Calculations on Nb2O5 (Cmmm) with MACE-MPA-0 (machine-learned potential) yield a volume per atom of 14 Å³/atom. Experiment gives Nb2O5 (C2/c) a volume of 11.91 Å³/atom (diffraction).
Calculations on CoZnOTe (R3m) ((0001)-plane biaxial strain: +1%) with GGA-PBE yield a volume per atom of 17 Å³/atom.